## neodymium manganite [Pnma, #62]
r²SCAN+U results
shear modulus of elasticity: 68.9 GPa
elastic modulus (E): 179 GPa
Poisson ratio (ν): 0.30
crystallographic density Dx: 6.80 g cm⁻³
B: 141 GPa
AU: 0.93

## Mg₄NiPt₃ [I4/mmm, #139]
r2SCAN results
Ni 3d orbital occupancy per atom: 9.1
occupied Ni 3d band center relative to the Fermi level: -1.44 eV
Pt 5d orbital occupancy per atom: 9.4
occupied Pt 5d band center relative to the Fermi level: -3.45 eV

## Sr₂HgBi₂ [Cmc2₁, #36]
HSE06 results
bandgap calculated with spin–orbit coupling (SOC): 0.00 eV

## Y6GeP2S3 [C2/m]
r2SCAN results
Y 4d orbital occupancy per atom: 2.0
Ge 4s orbital occupancy per atom: 1.3
occupied Ge 4s band center relative to the Fermi level: -8.41 eV
Ge 4p orbital occupancy per atom: 3.2
occupied Ge 4p band center relative to the Fermi level: -1.88 eV
P 3p orbital occupancy per atom: 4.0

## USnTe₄ [Cmc2₁, #36]
r²SCAN+rVV10 results
E_form: -0.61 eV per atom

## V₂IrPd [P4/mmm, #123]
r2SCAN results
magnitude of the V spin magnetic moment with spin-orbit coupling: 0.86 μB

## Zr₂PS₂ [R3̄m, #166]
r²SCAN+rVV10 results
calculated E_gap: 0.00 eV

## Ti₂VNi [P4/mmm, #123]
r2SCAN results
volume-normalised absorption cross-section of a small spherical particle in water over 400–700 nm: 13 μm²/μm³
volume-normalised absorption cross-section of a small spherical particle in water over 700–1350 nm: 4.5 μm²/μm³

## orthorhombic CuTa2O6 [Pmmm]
r2SCAN results
E_form: -2.57 eV per atom

## SrHAt [P4/nmm]
r²SCAN+rVV10 results
E_form: -1.25 eV per atom

## ScZrAl2 [P4/mmm]
r2SCAN results
lightness in the CIE L*a*b* color space: 76
CIELAB a*: -1
b*: 2
CIELAB chroma C*: 2

## RuIBr2 [Amm2]
r²SCAN+rVV10 results
volume-normalised absorption cross-section of a small spherical particle in water over 400–700 nm: 12 μm²/μm³
volume-normalised absorption cross-section of a small spherical particle in water over 700–1350 nm: 1.3 μm²/μm³

## La6RuAg5 [Cmmm], 99Ru Mössbauer spectrum
r2SCAN results
Ru isomer shift relative to Ru metal: 0.15 mm/s
quadrupolar coupling constant at the Ru nucleus: 0.15 mm/s
Vzz(Ru): 1.94 ×10²¹ V/m²
asymmetry parameter of the electric field gradient at Ru: 0.69

## ScPd₂Zn₂ [C2/m, #12]
r2SCAN results
Vzz(Sc): 4.76 ×10²¹ V/m²
asymmetry parameter of the electric field gradient at Sc: 0.15
Sc NQCC (absolute value): 25.3 MHz
maximum scandium nuclear quadrupole resonance (NQR) frequency: 5.41 MHz
Vzz(Pd): -5.51 ×10²¹ V/m²
asymmetry parameter of the electric field gradient at Pd: 0.18

## HgCrPuO₆ [P2₁/c, #14]
r²SCAN shifted to the HSE06 gap results
589 nm refractive index for polarization 30° off the c-axis: 2.16
refractive index along the b axis at 589 nm: 2.36
589 nm refractive index along an indicatrix axis inclined at 43° to a: 2.50

## La3Ni2Pt2Ge4 [Immm]
r2SCAN results
DOS at the Fermi level: 0.75 per eV per atom

## Mg₂ZrRh₄Ga [P4/mmm, #123]
r2SCAN results
lightness in the CIE L*a*b* color space: 77
CIELAB a*: 1
b*: 1
CIELAB chroma C*: 2

## CaLaNiGa [Amm2, #38]
r2SCAN results
closest Ni–Ga contact distance: 2.52 Å
closest La–Ni contact distance: 2.98 Å
closest Ca–Ga contact distance: 3.04 Å

## lithium triniobate [P2₁/c, #14]
GW (G₀W₀@r²SCAN) results
calculated Eg (direct): 4.87 eV
Z_VBM: 0.74
quasi-particle pole strength at the conduction band bottom: 0.78
bandgap calculated with spin–orbit coupling (SOC): 4.83 eV
calculated smallest direct gap including spin–orbit coupling (SOC): 4.86 eV
experimental value: band gap 3.89 eV (powder, optical absorption edge)

## Pd₂Al₅ [C2/c, #15]
r2SCAN results
average volume per atom: 15.9 Å3/atom

## C4H9NO2S [P-1]
r²SCAN+rVV10 results
Vzz(N): 2.59 ×10²¹ V/m²
asymmetry parameter of the electric field gradient at N: 0.38
N NQCC (absolute value): 1.28 MHz
maximum nitrogen nuclear quadrupole resonance (NQR) frequency: 1.08 MHz
Vzz(S): -23.1 ×10²¹ V/m²
asymmetry parameter of the electric field gradient at S: 0.68

## Ti₄RhCu [Cmmm, #65]
r2SCAN results
Ti-3d N(EF) per eV per Ti atom: 0.46
Rh-4d N(EF) per eV per Rh atom: 0.29
Cu-3d N(EF) per eV per Cu atom: 0.082

## CsCdAuTe₂ [Cmme, #67]
r²SCAN+rVV10 shifted to the HSE06 gap results
calculated E_onset − Eg: 0.32 eV
photon energy hν at the 10 per micron onset of direct absorption: 3.21 eV
α_direct at λ = 589 nm: 0.00 per μm
theoretical maximum power conversion efficiency of a 0.5 μm thick solar cell from direct absorption: 5.7 %

## C₁₇H₉Cl₂NO₃Zn [P1̄, #2]
r²SCAN+rVV10 results
electron DOS effective mass: 6.0 m₀
effective density of states for electrons at room temperature: 3.7e+20 cm^-3
ΔE to next CB: 0.16 eV
effective mass of holes: 4.6 m₀
m*_DOS,h: 4.3 m₀
NV (300 K): 2.2e+20 cm^-3